| Compound | Space group | System | Method | Remark | Calculated direct gap E_g,dir [eV] | lab value |
|---|---|---|---|---|---|---|
| (110) ZnSnSb2 surface | I-42d, no. 122 | 8.9 Å film | optB88-vdW | doubtful: the gap is so narrow that the bands may be crossed or inverted | 0.594 | bulk ZnSnSb2 (chalcopyrite, I-42d): band gap = 0.4 eV |
| (10-10) ordered AlIn0.5Ga0.5O3 surface | P-3m1, no. 164 | 8.2 Å film | revPBE | - | 1.991 | - |
| ordered In0.5Ga0.5S | R3m, no. 160 | 2D form, 2 layers | r2SCAN+D3(BJ) | - | 1.912 | - |
| (11-20) PbSnSTe surface | R3m, no. 160 | 6.6 Å film | HSE06@PBE | - | 1.065 | - |
| BN | P-6m2, no. 187 | 2D form, 3 layers | WC | - | 4.484 | BN (hexagonal (h-BN), P63/mmc): smallest direct gap = 6.45 eV (film, doped, 300 K, photocurrent excitation spectroscopy) |
| (100) MgHg2Te3 surface | I-4m2, no. 119 | 9.2 Å film | PBE | - | 1.013 | - |
| (100) ordered Sn0.5Ge0.5 surface | Pmm2, no. 25 | 11.0 Å film, hydrogen-capped | PBEsol | - | 0.318 | - |
| (110) chalcopyrite BeSiAs2 surface | - | 7.5 Å film | PBEsol | - | 0.959 | - |
| ordered Mg0.6Zn0.4O | Immm, no. 71 | - | r2SCAN | - | 3.131 | - |
| Al5GaN6 | P31m | (10-10) surface, 4.7 Å film | HSE06 | - | 3.126 | - |
| corundum-type In2O3 | R-3c | (0001) surface, 4.8 Å film | PBE | - | 1.263 | bulk In2O3 (Ia-3): optical gap = 3.7 eV |
| ordered ZnS0.75Se0.25 | Cm, no. 8 | - | PBE0@PBE | - | 3.745 | - |
| geikielite (MgTiO3) | R-3, no. 148 | (11-20) face, 5.1 Å film | PBEsol | - | 3.255 | bulk MgTiO3 (geikielite, R-3): band gap = 3.7 eV |
| (11-20) ordered Mg0.5Zn0.5O surface | R3m, no. 160 | 8.1 Å film | r2SCAN+rVV10 | - | 2.262 | Mg0.5Zn0.5O (alloy, P63mc): band gap = 4.5 eV (film) |
| Bi2Te3 | R-3m | - | r2SCAN+D3(BJ) | - | 0.472 | smallest direct gap = 0.18 eV |
| wurtzite GaAs | P63mc | (11-20) surface, 8.1 Å film | PBE0@PBE | - | 2.880 | bulk GaAs (F-43m): band gap = 1.42 eV (300 K, bulk) |